When ZnIn2GeAs4 (I-42m) (on the lattice of ZnIn2SnAs4) is calculated with HSE06, the computed electronic band gap is 0.32 eV.
When Ge$_{6}$Se$_{5}$Te (C2/m, no. 12) (-3% (010) biaxial strain, out-of-plane dimension fixed) is calculated with r²SCAN, the average nearest-neighbor distance ⟨d$_{NN}$⟩ is 2.691 angstrom, the shortest center-to-vertex distance in the Ge coordination polyhedron is 2.643 angstrom and the longest center-to-vertex distance in the Ge coordination polyhedron is 2.986 angstrom.
We ran r²SCAN on SrSnSe$_{3}$ (Pm$\bar{3}$m, no. 221) and found that its density of states within about 0.2 eV of the Fermi energy is 0.479 states/eV per atom.
When AlPd$_{2}$Cu (P4/mmm, no. 123) is calculated with LDA, the density of states within about 0.2 eV of the Fermi energy is 0.179 states/eV per atom, the mean Fermi speed is 7.031 10⁵ m/s, the G$_{H}$ is 83.92 GPa, the isotropic Young's modulus in the Voigt–Reuss–Hill (VRH) scheme is 220.8 GPa, the elastic constant C$_{11}$ is 290.1 GPa and the elastic constant C$_{12}$ is 147.3 GPa.
We ran HSE06+D3 on Sn$_{2}$PtS$_{3}$Se$_{3}$ (P3m1, no. 156) (-1% uniaxial strain parallel to [1$\bar{1}$00]) and found that its computed minimum direct band gap is 1.948 eV, its strain-induced change in total energy is 0.960 meV/atom and its axial stress under uniaxial loading (tensile positive) is -1.298 GPa.
When In$_{5}$CN$_{4}$ (I4/m, no. 87) is calculated with r²SCAN, the a-axis lattice constant is 7.422 angstrom, the c-axis length is 4.685 angstrom, the theoretical density is 8.263 g cm⁻³, the average nearest-neighbor distance ⟨d$_{NN}$⟩ is 2.321 angstrom, the shortest center-to-vertex distance in the C coordination polyhedron is 2.343 angstrom and the longest center-to-vertex distance in the C coordination polyhedron is 2.352 angstrom.
We ran HSE06+D3 on Zr$_{2}$SnS$_{6}$ (P$\bar{3}$m1, no. 164) ((0001) biaxial strain, ε = -3.6%) and found that its a-axis lattice constant is 3.525 angstrom, its c-axis length is 18.36 angstrom, its theoretical density is 4.147 g cm⁻³, its average nearest-neighbor distance ⟨d$_{NN}$⟩ is 2.527 angstrom, its shortest center-to-vertex distance in the S coordination polyhedron is 2.525 angstrom and its longest center-to-vertex distance in the S coordination polyhedron is 2.528 angstrom.
We ran revM06 on Cs$_{2}$TlBiCl$_{6}$ (Fm$\bar{3}$m, no. 225) and found that its computed minimum direct band gap is 4.243 eV.
When Mn$_{4}$CoAl$_{5}$ (P4/mmm, no. 123) is calculated with PBEsol, the reflectance at 589 nm is 50.85 %, the real part of the complex refractive index at 589 nm is 2.442, the optical extinction coefficient at a wavelength of 589 nm is 2.833, the real part of the complex refractive index at 193 nm is 2.261 and the optical extinction coefficient at a wavelength of 193 nm is 2.561.
We ran r²SCAN on Fe2PdMn6 (C2/m) (remark: not the ground state; doubtful) and found that its density of states within about 0.2 eV of the Fermi energy is 0.862 states/eV per atom, its electron spin polarization in an energy window around E$_{F}$ is -6.57 % and its largest atomic spin magnetic moment is 3.103 μ_B.
Measurements on LaAlO3 (R-3c) find a band gap of 5.6 eV (single crystal, optical measurement). We ran DD-PBE0 on rhombohedral perovskite lanthanum aluminium oxide and found that its computed electronic band gap is 5.88 eV.
We ran PBEsol on AsP (C2/m) (at 0.5 GPa) and found that its volume is 20.8 Å3/atom.
When Fe$_{6}$PtPd (C2/m, no. 12) (ordered C2/m structure) is calculated with r²SCAN (remark: doubtful: it relaxed to a cell whose proportions differ from the given one's by over 8%), the magnetic moment per atom is 2.30 Bohr magnetons per atom.
As measured, TiC (NaCl type, Fm-3m) has a formation enthalpy of -0.9525 eV/atom. When titanium(IV) carbide (P$\bar{6}$m2, no. 187) is calculated with WC, the formation enthalpy is -0.22 eV per atom.
When Hf$_{6}$MnAsP (P$\bar{6}$, no. 174) (ferromagnetic configuration) is calculated with PBEsol, the volume is 17.8 Å3/atom.
When ZrTi5S8 (Cmmm) (+3% uniaxial strain along [001]) is calculated with GFN1-xTB (tight binding), the density of states within about 0.4 eV of the Fermi energy is 2.969 states/eV per atom.